{"compound": "chromium(III) fluoride", "space_group": "R-3c", "method": "HSE06", "magnetic moment per atom [μB/atom]": 0.75}
{"compound": "dicalcium nitride(11-20)", "space_group": "R-3m", "system": "film 3.6 angstroms in thickness", "method": "LDA", "work function φ [eV]": 1.84, "experiment": "Ca2N (R-3m): work function = 2.6 eV (photoemission)"}
{"compound": "Mo2SSeTe2", "space_group": "P3m1", "system": "P substituting for Te (site 1 of 2), 1 in 8", "method": "LDA", "remark": "doubtful: it includes the strain energy of another functional's geometry", "substitution energy [eV]": 0.08}
{"compound": "GaAlSb2", "space_group": "R3m", "system": "(11-20) surface, 4.3 Å film", "method": "revPBE+D3(BJ)", "ionisation energy [eV]": 4.72}
{"compound": "Mg3AsSb", "space_group": "Pmm2", "method": "PET-MAD-S 1.6 (machine-learned potential)", "bulk modulus [GPa]": 42}
{"compound": "Cu2ZrSc(110)", "space_group": "P4/mmm", "system": "film 9.0 angstroms in thickness", "method": "GGA-PBEsol", "N(E) within ~0.2 eV of E_F [states/eV per atom]": 1.174}
{"compound": "InGaSe2", "space_group": "P-3m1", "method": "PBE+D3(BJ)", "unit-cell parameter a [Å]": 3.894, "cell length c [Å]": 16.41, "ρ [g/cm^3]": 5.279, "avg. NN distance r_NN [Å]": 2.572, "mean interlayer distance [Å]": 8.203}
{"compound": "rock-salt ZnO", "space_group": "Fm-3m", "method": "GGA-PBE", "remark": "doubtful", "unit-cell parameter a [Å]": 4.330, "experiment": "a = 4.27 Å (rock salt, 298 K, high-pressure phase, extrapolated to zero pressure, high-pressure X-ray diffraction)"}
{"compound": "perovskite barium stannate", "system": "vanadium-on-Sn substitution, 25% V doping", "method": "GGA-PBEsol", "unit-cell parameter a [Å]": 4.076, "average distance from the dopant site to its 6 nearest neighbors [Å]": 1.969, "lattice volume change on a per-atom basis [%]": -3.538}
{"compound": "Al2Ir", "space_group": "P4/mmm", "method": "GGA-PBE", "unit-cell parameter a [Å]": 4.286, "cell length c [Å]": 2.817}
{"compound": "ordered Cd0.75Hg0.25S0.25Te0.75", "space_group": "R3m", "method": "r²SCAN", "computed bandgap [eV]": 0.73}
{"compound": "osmium", "space_group": "P63/mmc", "method": "GGA-PBEsol", "volume per atom [Å³/atom]": 13.9, "experiment": "volume = 13.99 Å³/atom (diffraction)"}